Computed values

formula, symmetry, system, functional, remark, result, expt.
theta-Al2O3, -, "uniaxial [010] strain of -1.5%, laterally clamped", DFT-HSE06, -, calculated band gap 6.70 eV, "unstrained Al2O3 (θ, C2/m): band gap 7.4 eV"
CuBiW2O8, P1, ε_biax = +0.5% in the (001) plane, DFT-PBEsol, -, volume 13.3 Å³ per atom, unstrained CuBiW2O8 (P1): volume 13.12 Å³/atom (diffraction)
ScTaO4, I41/amd, -, DFT-HSE06, -, volume 13.1 Å³ per atom, -
LaNbS4, C2/c, -, GW (G0W0 from HSE06), -, calculated band gap 1.34 eV, -
NaMoCl6, R-3, -, DFT-r2SCAN, -, volume 25.5 Å³ per atom, -
MgHfPtZn, F-43m, -, DFT-HSE06, -, bulk modulus 130 GPa, -
NbW2S4Te2, Cm, 1.5 GPa, rVV10, -, density of states within about 0.2 eV of the Fermi level 0.434 states/eV per atom, -
HfAl2, P6/mmm, on the lattice of YAl2, DFT-r2SCAN, -, density of states within about 0.2 eV of the Fermi level 0.439 states/eV per atom; mean Fermi velocity 6.500 10⁵ m/s, -
Ta5Pt, C2/m, ε_biax = +0.75% in the (100) plane, EAM (force field), -, volume 17.9 Å³ per atom, -
Ga5N4Sb, Imm2, -, DFT-HSE06, -, density of states within about 0.2 eV of the Fermi level 0.088 states/eV per atom, -
cubic HgTe, F-43m, 2 GPa, DFT-PBEsol, without LO-TO splitting, highest zone-center phonon frequency 120 cm⁻¹, "HgTe (zinc blende, F-43m): highest zone-centre phonon 116 cm⁻¹ (film, 1.5 K, resonant Raman scattering)"
VMoO5, P4/n, -, HISS, -, largest spin moment on one atom 0.783 μB, "ordered moment 0.41 μB (for V, 2 K, neutron powder diffraction)"
K2Ba2BiSb, P-4m2, (1+1) SL, B1WC, -, calculated band gap 1.56 eV, -
CsKNa2Te2, P4mm, -, WC, -, calculated smallest direct gap 1.888 eV, -
Ti2HfN3, Immm, at the lattice parameters of Ti2NbN3, DFT-PBEsol, -, electron-phonon coupling constant λ 0.647; electrons' mean free path at 300 K 4.698 nm, -
GaO, Imm2, uniaxially strained by -0.5% along [010], DFT-PBEsol, without LO-TO splitting, highest zone-center phonon frequency 620 cm⁻¹, -
TiMoGeSi3, C2, -, AM05, doubtful: it includes the strain energy of another functional's geometry, formation energy -0.56 eV per atom, -
NbTa2Mo, F-43m, at the lattice parameters of NbW2Mo, DFT-HSE06, doubtful, mean Fermi velocity 7.160 10⁵ m/s, -
CaNi2AgZn2, P-3m1, -, DFT-r2SCAN, -, formation energy -0.10 eV per atom, -
Pb3SnSe4, P4/mmm, -, PET-OMat-S (machine-learned potential), without LO-TO splitting, highest zone-center phonon frequency 135 cm⁻¹, -
MgZnSe2, Pmn21, -, LAK, doubtful, hole mass (harmonic mean over directions) 0.712 m_e, -
MnVFe10, C2/m, -, PET-OMat-S (machine-learned potential), -, formation energy -0.03 eV per atom, -
PdAuAgIn, Pmmm, -, DFT (LDA), doubtful: it includes the strain energy of another functional's geometry, formation energy -0.27 eV per atom, -
CdZnSe2, Cm, -, DFT-r2SCAN, -, volume 25.6 Å³ per atom, -
RbInO2, R3m, -, PET-OMAD-S+D3(BJ) (machine-learned potential), without LO-TO splitting, highest zone-center phonon frequency 474 cm⁻¹, -
ScCoRhSi2, I-4m2, -, DFT-r2SCAN, -, density 6.042 g/cm³; mean distance to the nearest neighbour 2.433 Å; lattice constant a 3.858 Å; lattice constant c 9.710 Å; mean distance from the Co site to its 4 nearest neighbours 2.299 Å, -
In2Ga3AlAs6, P-4m2, -, DFT-r2SCAN, -, lattice constant a 4.107 Å; lattice constant c 17.50 Å; density 5.149 g/cm³; mean distance to the nearest neighbour 2.495 Å, -
Cs6OTe2, P-3m1, -, DFT-r2SCAN, -, volume 43.0 Å³ per atom, -
InGaSSe2, Cc, ε_biax = -1% in the (010) plane, HISS, -, calculated smallest direct gap 2.534 eV, -
N, P63/mmc, uniaxially strained by +1.5% along [11-20], r²SCAN+rVV10, -, volume 19.3 Å³ per atom, -
Mg3Sc4Ta, P4/mmm, -, DFT-PBEsol, -, density of states within about 0.2 eV of the Fermi level 1.148 states/eV per atom; shear modulus (Hill average) 31.31 GPa; Young's modulus (Hill average) 79.81 GPa; elastic constant C11 112.1 GPa; elastic constant C12 15.24 GPa; elastic constant C13 50.13 GPa, -
InGa4N5, I-4m2, -, DFT-HSE06, -, formation energy -0.39 eV per atom, -